Computed values

HgCdAsBr (space group Pmma, No. 51) by r2SCAN+D4 → volume 30.9 Å3/atom
BaSn(BO3)F (space group Pm, No. 6) by r2SCAN+rVV10 → volume 16.3 Å3/atom
KHgI (space group P4/nmm, No. 129) by HSE06 → volume 57.6 Å3/atom
AgGaSiSe4 (space group I-4, No. 82) by r2SCAN → volume 25.5 Å3/atom
TlAlS2 (space group I4/mcm) by r2SCAN+rVV10 → volume 23.2 Å3/atom
NbFeSb (space group F-43m, No. 216) by r2SCAN → volume 17.3 Å3/atom
Cs8Hf4AsF21 (space group P321) by r2SCAN → volume 21.8 Å3/atom
KAlO2 (space group I-42d, No. 122) by r2SCAN → volume 14.3 Å3/atom; vs observed: KAlO2 (Pbca): volume 14.35 Å³/atom (diffraction)
RbHIBr (space group R3m, No. 160) by r2SCANh → volume 46.2 Å3/atom
Li7Tl (space group Fm-3m, No. 225) by r2SCAN → volume 19.3 Å3/atom
CdSb2O6 (space group P-31m, No. 162) by r2SCAN → volume 12.8 Å3/atom
La2Ir2Br (space group P-6m2, No. 187) by r2SCAN+rVV10 → volume 27.0 Å3/atom
NaPb2NdS4 (space group Cmmm) by r2SCAN+rVV10 → volume 25.3 Å3/atom
Mg2RhSb (space group F-43m, No. 216) by r2SCAN → volume 17.9 Å3/atom
LuGeTe4 (space group Cmcm) by r2SCAN+D4 → volume 31.4 Å3/atom
ScInF6 (space group Fm-3m, No. 225) by r2SCAN → volume 17.0 Å3/atom
LiMoCrAl5 (space group P4/mmm, No. 123) by r2SCAN → volume 14.7 Å3/atom
ScRhH3 (space group Cmcm, No. 63) by PBEsol → volume 8.5 Å3/atom
Yb2InPb2 (space group Cmmm, No. 65) by r2SCAN → volume 27.4 Å3/atom
YBiO2Se (space group I4mm, No. 107) by r2SCAN → volume 18.0 Å3/atom
Hg2NbOF5 (space group P1, No. 1) by r2SCAN+D4 → volume 16.9 Å3/atom
K2ZrAs2O6 (space group R-3m, No. 166) by r2SCANh → volume 15.6 Å3/atom
NaBaNiSn (space group Cmcm, No. 63) by r2SCAN → volume 35.6 Å3/atom
Cd3(SeO3)2(SeO4) (space group P21) by r2SCAN → volume 14.4 Å3/atom; vs observed: volume 14.24 Å³/atom (293 K, diffraction)
Na5InO4 (space group Pmmn) by r2SCAN → volume 15.2 Å3/atom
AuAlO2 (space group I-4m2, No. 119) by vdW-DF-cx → volume 13.7 Å3/atom
Li6PbSi (space group P4/mmm, No. 123) by r2SCAN → volume 16.5 Å3/atom
Re2AlSi (space group P4/mmm, No. 123) by r2SCAN → volume 13.6 Å3/atom
RaB2S4 (space group I4, No. 79) by r2SCAN+rVV10 → volume 21.3 Å3/atom
Hf2ZrSe6 (space group P-31m, No. 162) by r2SCAN → volume 26.7 Å3/atom
KH2ClF6 (space group P-1) by HSE06 → volume 15.5 Å3/atom
Nb2MoSnH2 (space group P42/mmc, No. 131) by r2SCAN → volume 12.9 Å3/atom